Computed values

At the PET-OMat-S+D3(BJ) (machine-learned potential) level, trigonal ordered MoS0.25Se1.75 (#156) (ε_biax = -0.5% in the (0001) plane) shows a volume of 19.3 Å3/atom.
At the DFT-r2SCAN level, BiSbO4 (Cmmm) shows a volume of 14.3 Å3/atom. As measured, BiSbO4 (C2/c) has a volume of 12.86 Å³/atom (293 K, diffraction).
According to rev-vdW-DF2, trigonal MoS2Se2W (#156) has a calculated band gap of 0.70 eV. As measured, MoS2Se2W (alloy, P63/mmc) has an optical gap of 1.74 eV (nanostructure, UV-Vis absorbance).
According to DFT-PBEsol, orthorhombic Si4TaTi (#38) has a formation energy per atom of -0.52 eV/atom.
At the HSE06@PBE level, tetragonal ordered Hf0.5Zr0.5O2 (#115) shows a calculated smallest valence-to-conduction band gap at the same k-point of 6.431 eV.
According to DFT (LDA), GaBP2 (R3m) (+1% biaxial strain in the (0001) plane) has a calculated band gap of 0.52 eV.
According to DFT-PBEsol, hexagonal CoGe2Mn2Ru (#187) has a calculated band gap of 0.00 eV.
At the DFT-PBE level, TiO2(B) (C2/m) (+3.6% uniaxial strain along [010]) shows a volume of 12.4 Å3/atom. In the lab, unstrained TiO2 (P42/mnm) shows a volume of 10.41 Å³/atom (diffraction).